First-principles data

mBEEF predicts that GaAu2Mg (Fm-3m) (+1.6% biaxial strain in the (001) plane) has an electronic density of states near the Fermi level (within about 0.2 eV) of 0.258 states/eV per atom and a mean Fermi speed of 12.07 10⁵ m/s. In experiments on unstrained Fe3Si (Fm-3m), the ordered moment is 1.2 μB (for Fe). r2SCAN predicts that gupeiite (triiron silicide) (-4.5% uniaxial strain along [111], other dimensions held) has an electronic density of states near the Fermi level (within about 0.2 eV) of 0.685 states/eV per atom, a mean Fermi speed of 4.039 10⁵ m/s, a degree of spin polarisation around EF of -31.54 % and a largest atomic spin magnetic moment of 2.629 μB. r2SCAN gives Sc4PdPt2Ga (R-3m) (-1.5% uniaxial strain along [0001]) an electronic density of states near the Fermi level (within about 0.2 eV) of 0.521 states/eV per atom, a strain energy per atom of 2.055 meV per atom and a uniaxial stress (+ tensile, − compressive) of -2.381 GPa. r2SCAN predicts that Cu2PtTa (Pmmn) has an electronic density of states near the Fermi level (within about 0.2 eV) of 0.409 states/eV per atom. PBEsol predicts that plutonium trichloride (PuCl3) (P6_3/m) (remark: doubtful) has an electronic density of states near the Fermi level (within about 0.2 eV) of 2.176 states/eV per atom and a degree of spin polarisation around EF of 100 %. mBEEF gives AlInAsSb (P2_1/m) (on the lattice of InAlPSb) an electronic density of states near the Fermi level (within about 0.2 eV) of 0.326 states/eV per atom. LDA predicts that CdMgZn2Ca2Ba (R3m) has an electronic density of states near the Fermi level (within about 0.2 eV) of 0.882 states/eV per atom. PBEsol predicts that Ni5Mo (P-62m) (at 5 GPa) has an electronic density of states near the Fermi level (within about 0.2 eV) of 1.119 states/eV per atom. revTPSS gives 4H-elemental silver (P6_3/mmc) an electronic density of states near the Fermi level (within about 0.2 eV) of 0.270 states/eV per atom and a mean Fermi speed of 13.67 10⁵ m/s. HSEsol predicts that RhSn (P213) has an electronic density of states near the Fermi level (within about 0.2 eV) of 0.180 states/eV per atom. r2SCAN predicts that CdI2-type zirconium ditelluride (+2% uniaxial strain along [11-20], other dimensions held) has an electronic density of states near the Fermi level (within about 0.2 eV) of 0.203 states/eV per atom and a mean Fermi speed of 3.586 10⁵ m/s. HSE06 gives Au2SrP2 (I4/mmm) (on the lattice of SrNi2P2) an electronic density of states near the Fermi level (within about 0.2 eV) of 0.317 states/eV per atom.